{"formula": "rock-salt VC", "sg": "Fm-3m", "xc": "GFN1-xTB (tight binding)", "remark": "without LO-TO splitting", "highest Γ-point phonon frequency [cm-1]": 429}
{"formula": "MgAg2", "sg": "No. 71", "case": "-2.25% uniaxial strain along [001], other dimensions held", "xc": "PET-MAD-S 1.6 (machine-learned potential)", "remark": "without LO-TO splitting", "highest Γ-point phonon frequency [cm-1]": 229}
{"formula": "MoFeB8", "sg": "No. 12", "xc": "PET-OMat-S (machine-learned potential)", "remark": "without LO-TO splitting", "highest Γ-point phonon frequency [cm-1]": 896}
{"formula": "L10 NiCu", "sg": "No. 123", "xc": "DFT (r2SCAN)", "remark": "without LO-TO splitting", "highest Γ-point phonon frequency [cm-1]": 288}
{"formula": "Mg2Zn2SeTe3", "sg": "No. 25", "case": "+3.6% shear strain between [001] and [010]", "xc": "DFT (PBE)", "remark": "without LO-TO splitting", "highest Γ-point phonon frequency [cm-1]": 277}
{"formula": "Al3InP4", "sg": "P-43m", "case": "+1% uniaxial strain along [001]", "xc": "GFN1-xTB (tight binding)", "remark": "without LO-TO splitting", "highest Γ-point phonon frequency [cm-1]": 359}
{"formula": "HfTaC2", "sg": "No. 123", "case": "at 5 GPa", "xc": "DFT (PBE)", "remark": "without LO-TO splitting", "highest Γ-point phonon frequency [cm-1]": 642}
{"formula": "CoNiCu", "sg": "I4mm", "xc": "EAM (force field)", "remark": "without LO-TO splitting", "highest Γ-point phonon frequency [cm-1]": 270}
{"formula": "GaSb", "sg": "No. 119", "xc": "PET-MAD-S 1.6 (machine-learned potential)", "remark": "without LO-TO splitting", "highest Γ-point phonon frequency [cm-1]": 143, "experimental value": "GaSb (F-43m): highest zone-centre phonon 226 cm⁻¹ (by Raman scattering, on a bulk sample)"}
{"formula": "Si5C4Ge", "sg": "No. 82", "case": "+0.5% biaxial strain in the (001) plane", "xc": "DFT (PBE)", "remark": "without LO-TO splitting", "highest Γ-point phonon frequency [cm-1]": 742}
{"formula": "Li2GaScO4", "sg": "No. 12", "xc": "PET-OMat-S (machine-learned potential)", "remark": "without LO-TO splitting", "highest Γ-point phonon frequency [cm-1]": 563}
{"formula": "GaAl5N6", "sg": "No. 146", "case": "on the lattice of InAl5N6", "xc": "DFT (PBEsol)", "remark": "without LO-TO splitting", "highest Γ-point phonon frequency [cm-1]": 668}
{"formula": "Ga2CS", "sg": "No. 160", "case": "+2% uniaxial strain along [0001], other dimensions held", "xc": "DFT (PBE)", "remark": "without LO-TO splitting", "highest Γ-point phonon frequency [cm-1]": 584}
{"formula": "GeC2O6", "sg": "No. 21", "xc": "SevenNet-0 (machine-learned potential)", "remark": "without LO-TO splitting", "highest Γ-point phonon frequency [cm-1]": 1126}
{"formula": "Ga4AlP2Sb3", "sg": "R3m", "xc": "PET-OMat-S (machine-learned potential)", "remark": "without LO-TO splitting", "highest Γ-point phonon frequency [cm-1]": 411}
{"formula": "MgZnIn4O8", "sg": "No. 216", "xc": "MACE-MPA-0 (machine-learned potential)", "remark": "without LO-TO splitting", "highest Γ-point phonon frequency [cm-1]": 562}
{"formula": "MoCoAl2", "sg": "P4/mmm", "xc": "DFT (PBEsol)", "remark": "without LO-TO splitting", "highest Γ-point phonon frequency [cm-1]": 373}
{"formula": "Sb2STe2", "sg": "No. 160", "xc": "PBE+D3", "remark": "without LO-TO splitting", "highest Γ-point phonon frequency [cm-1]": 205}
{"formula": "TaPF", "sg": "No. 65", "xc": "PW91", "remark": "without LO-TO splitting", "highest Γ-point phonon frequency [cm-1]": 457}
{"formula": "HgMgSnSe2S2", "sg": "No. 5", "xc": "PET-OMAD-S (machine-learned potential)", "remark": "without LO-TO splitting", "highest Γ-point phonon frequency [cm-1]": 336}
{"formula": "zinc blende GaP", "case": "+2.4% biaxial strain in the (001) plane", "xc": "PBE+D3", "remark": "without LO-TO splitting", "highest Γ-point phonon frequency [cm-1]": 348, "experimental value": "unstrained GaP (F-43m): highest zone-centre phonon 366 cm⁻¹ (300 K, infrared reflectivity)"}
{"formula": "Ag3CuSn4", "sg": "P-3m1", "xc": "DFT (PBEsol)", "remark": "without LO-TO splitting", "highest Γ-point phonon frequency [cm-1]": 227}
{"formula": "AgCuAl2", "sg": "No. 10", "xc": "PET-OMAD-S (machine-learned potential)", "remark": "without LO-TO splitting", "highest Γ-point phonon frequency [cm-1]": 364}
{"formula": "wurtzite SiGe", "xc": "DFT-LDA", "remark": "without LO-TO splitting", "highest Γ-point phonon frequency [cm-1]": 413, "experimental value": "Si0.5Ge0.5 (diamond-type random alloy, Fd-3m): highest zone-centre phonon 490 cm⁻¹ (film, 300 K, Raman scattering)"}
{"formula": "MgCoAu", "sg": "No. 38", "xc": "SevenNet-0 (machine-learned potential)", "remark": "without LO-TO splitting", "highest Γ-point phonon frequency [cm-1]": 297}
{"formula": "Cu2InAlO4", "sg": "No. 164", "xc": "DFT (PBE)", "remark": "without LO-TO splitting", "highest Γ-point phonon frequency [cm-1]": 719}
{"formula": "HfTi4Nb2N7", "sg": "R3m", "xc": "MACE-MPA-0 (machine-learned potential)", "remark": "without LO-TO splitting", "highest Γ-point phonon frequency [cm-1]": 557}
{"formula": "Mg4ZrSiO8", "sg": "C2/m", "xc": "DFT (PBE)", "remark": "without LO-TO splitting", "highest Γ-point phonon frequency [cm-1]": 704}
{"formula": "W2TiVO8", "sg": "Cm", "xc": "MACE-MPA-0 (machine-learned potential)", "remark": "without LO-TO splitting", "highest Γ-point phonon frequency [cm-1]": 610}
{"formula": "ScAlP2", "sg": "No. 156", "xc": "DFT-LDA", "remark": "without LO-TO splitting", "highest Γ-point phonon frequency [cm-1]": 394}
{"formula": "LaRu2Cd2B", "sg": "No. 123", "xc": "PET-MAD-S 1.6 (machine-learned potential)", "remark": "without LO-TO splitting", "highest Γ-point phonon frequency [cm-1]": 419}
{"formula": "wurtzite InN", "case": "-2.25% biaxial strain in the (0001) plane", "xc": "GFN1-xTB (tight binding)", "remark": "without LO-TO splitting", "highest Γ-point phonon frequency [cm-1]": 443, "experimental value": "InN (F-43m): highest zone-centre phonon 457 cm⁻¹ (film, Raman scattering)"}